Lattice constant c, by material and method

L10 VIr (P4/mmm): expt.: 3.651 Å (diffraction) | calculated: r2SCAN meta-GGA 3.64 Å; DFT (PBEsol) 3.64 Å
YbCuAs2 (P4/nmm): expt.: 9.729 Å (ZrCuSi2 type, 20 K, neutron powder diffraction); 9.743 Å | calculated: r2SCAN meta-GGA 9.744 Å
NaSe2 (I-42d): expt.: 12.218 Å (diffraction) | calculated: r2SCAN meta-GGA 12.11 Å
Cs2In3 (I4/mmm): expt.: 16.512 Å (diffraction) | calculated: DFT (PBEsol) 16.28 Å
LiBaB9O15 (R-3c): expt.: 17.067 Å (diffraction) | calculated: DFT (PBEsol) 17.18 Å; DFT-LDA 17.01 Å; PBE0 17.1 Å
WOCl4 (I4): expt.: 3.99 Å; 3.995 Å (diffraction); 3.989 Å (tetragonal, X-ray powder diffraction) | calculated: DFT-LDA 3.815 Å; HSE06 hybrid DFT 3.988 Å; PBE0 3.995 Å
LuPt2Si2 (I4/mmm): expt.: 9.939 Å (diffraction) | calculated: r2SCAN meta-GGA 9.761 Å; DFT (PBEsol) 9.788 Å
CrSiTe3 (R-3): expt.: 20.665 Å (hexagonal) | calculated: PBE+D3(BJ) 19.83 Å; r2SCAN+rVV10 20.91 Å; r2SCAN+D3(BJ) 20.78 Å
YbPd2Si2 (I4/mmm): expt.: 9.872 Å (tetragonal ThCr2Si2-type, ceramic) | calculated: r2SCAN meta-GGA 9.751 Å
GdFe3(BO3)4 (R32): expt.: 7.544 Å (297 K, diffraction) | calculated: HSE06 hybrid DFT 7.61 Å; DFT-LDA 7.424 Å; r2SCAN meta-GGA 7.582 Å
Pb3Si2O7 (R-3c): expt.: 38.678 Å; 38.7 Å (powder, Guinier X-ray diffraction) | calculated: DFT (PBEsol) 38.62 Å
4H-SiC: expt.: 10.115 Å (4H); 10.073 Å (4H); 10.05 Å (4H); 10.08 Å (4H, 300 K) | calculated: HSE06 hybrid DFT 10.05 Å; r2SCAN meta-GGA 10.07 Å; DFT-LDA 10.03 Å